PBEsol predicts that Mn3WO6 in R-3 (remark: not the ground state) has a calculated band-gap energy of 0.29 eV. PBEsol+DMFT gives HfRu4Zn2Ge in P4/mmm a largest persistent d-electron local moment in the paramagnet of 0.159 μB, a largest instantaneous d-shell magnetic moment of 1.445 μB and a quasiparticle mass enhancement of 1.228. HSE06@PBE predicts that ordered Ga0.875Al0.125N in Cm (at 8 GPa) has a calculated smallest direct gap of 3.719 eV. HSE06+D3 predicts that C6H12S2 in P-1 (at 1.5 GPa) has a calculated band-gap energy of 3.30 eV. r²SCAN predicts that Cu2ZnSnS3Se in Cc (+2% biaxial strain in the (001) plane) has a longest Se bond length in the first coordination shell of 2.578 Å and a strain perpendicular to the (001) plane of -1.811 %. r²SCAN gives Na2Li2TiS2O2 in C2/m an energy at which optical absorption first reaches 10 per micrometre of 2.134 eV, a reflectance (589 nm) of 24.34 %, a refractive index at 589 nm of 2.885, an absorption index k at 589 nm of 0.399, a refractive index at 193 nm of 1.630 and an absorption index k at 193 nm of 0.837. PET-MAD-S 1.6+D3(BJ) (machine-learned potential) predicts that C2H5F6N2Bi in P2_1/c has a mean atomic volume of 11.5 Å³/atom. HSE06+D3(BJ) gives C26H26S2 in P-1 (at 2 GPa) (remark: doubtful: the cell isn't fully relaxed) a mean atomic volume of 8.1 Å³/atom. As measured, C26H26S2 (P-1) at ambient pressure has a volume of 9.44 Å³/atom (120 K, diffraction). r2SCAN-L gives IrAl2 in Fm-3m (-2% uniaxial strain along [111]) a DOS near EF (about ±0.2 eV) of 0.421 states/eV per atom, an average band velocity magnitude at EF of 8.411 10⁵ m/s, an E(ε) − E(0) of 3.214 meV/atom and a uniaxial stress (+ tensile, − compressive) of -2.899 GPa. HSE06 predicts that ordered BaZr0.5Ti0.5O3 in P4/mmm has a calculated band-gap energy of 3.25 eV. As measured, BaZr0.5Ti0.5O3 (alloy, Pm-3m) has a band gap of 3.3 eV (diffuse reflectance). BEEF-vdW predicts that Hf7TiC2N2 in Pmm2 has a mean atomic volume of 15.6 Å³/atom. PBEsol predicts that AuGeBi in P3m1 has a mass density of 11.45 g/cm³, a nearest-neighbor distance averaged over all atoms of 2.689 Å, a unit-cell edge length a of 4.269 Å, a cell parameter along the c axis of 4.399 Å and an avg. NN distance at the Ge site (3 neighbors) of 2.568 Å.